{"compound": "ordered Hf0.5Zr0.5As2", "space_group": "Pmn21, no. 31", "system": "ε_biax = -3% in the (100) plane", "method": "revPBE", "V/N [Å3/atom]": 19.2}
{"compound": "WC-type VN", "method": "PBEsol", "V/N [Å3/atom]": 8.3, "expt.": "VN (Fm-3m): volume = 8.77 Å³/atom (diffraction)"}
{"compound": "KFe2BiAs", "space_group": "I4mm, no. 107", "system": "under biaxial strain of +2.25% in the (100) plane, other dimensions fixed", "method": "r2SCAN", "net magnetic moment μ [μB per atom]": 0.84}
{"compound": "BaLa3Sb3S", "space_group": "P-6m2, no. 187", "system": "under 6 GPa pressure", "method": "PET-OMat-S (machine-learned potential)", "V/N [Å3/atom]": 35.4}
{"compound": "Ta2O5", "space_group": "Pbam, no. 55", "system": "ε_biax = +1.2% in the (010) plane", "method": "HSE06@PBE", "calculated band gap [eV]": 4.82, "expt.": "unstrained Ta2O5 (phase not stated): band gap = 4.0 eV"}
{"compound": "Mo2RhPtAl4", "space_group": "R-3m, no. 166", "system": "under 12 GPa pressure", "method": "PBE", "calculated band gap [eV]": 0.00}
{"compound": "zinc blende AlAs", "space_group": "F-43m, no. 216", "system": "under biaxial strain of -3% in the (001) plane, other dimensions fixed", "method": "r2SCAN", "remark": "without LO-TO splitting", "highest Γ-point phonon frequency [cm^-1]": 388, "expt.": "unstrained AlAs (zinc blende, F-43m): highest zone-centre phonon = 363 cm⁻¹ (Raman)"}
{"compound": "ordered TaAs0.5P0.5", "space_group": "Imm2, no. 44", "system": "+1.5% axial strain in the [100] direction", "method": "PET-MAD-S 1.6 (machine-learned potential)", "V/N [Å3/atom]": 16.6}
{"compound": "TiMoSe2Te2", "space_group": "Pm, no. 6", "method": "PBE+D3(BJ)", "cell parameter a [angstrom]": 5.985, "cell parameter along the b axis [angstrom]": 3.455, "lattice parameter c [angstrom]": 13.16, "ρ [g/cm^3]": 6.872, "average nearest-neighbor distance [angstrom]": 2.598, "β angle of the conventional unit cell [degrees]": 98.53}
{"compound": "NiPd3Ge4", "space_group": "Pm, no. 6", "method": "MACE-MPA-0 (machine-learned potential)", "polycrystalline shear modulus in the Voigt-Reuss-Hill approximation [GPa]": 41.12, "Young's modulus (Voigt–Reuss–Hill average) [GPa]": 110.2, "νH": 0.340, "aggregate compressional wave velocity VP [km s⁻¹]": 4.395, "polycrystalline shear wave velocity [km s⁻¹]": 2.164, "Debye temperature derived from elastic moduli [K]": 288.3}
{"compound": "RbAu", "space_group": "Pm-3m, no. 221", "method": "PBEsol", "V/N [Å3/atom]": 32.9, "expt.": "volume = 34.64 Å³/atom (diffraction)"}
{"compound": "CuNi3In2", "space_group": "P-6m2, no. 187", "method": "PBEsol", "ρ [g/cm^3]": 8.449, "average nearest-neighbor distance [angstrom]": 2.486, "cell parameter a [angstrom]": 5.085, "lattice parameter c [angstrom]": 4.118, "mean bond length between the Cu site and its 9 nearest neighbours [angstrom]": 2.641}
{"compound": "Sr2Cl2BrI", "space_group": "R3m", "system": "+1.2% biaxial strain in the (0001) plane", "method": "HSE06@PBE", "calculated lowest direct bandgap [eV]": 5.255}
{"compound": "IrNiCu", "space_group": "Fmm2, no. 42", "method": "PET-OMat-S (machine-learned potential)", "heat of formation [eV atom⁻¹]": 0.19}
{"compound": "face-centered cubic Ag", "method": "rev-vdW-DF2", "V/N [Å3/atom]": 17.5, "expt.": "volume = 17.06 Å³/atom (diffraction)"}
{"compound": "ZrTiSe2Te2", "system": "nanosheet", "method": "HSE06", "remark": "doubtful", "work function Φ [eV]": 4.87}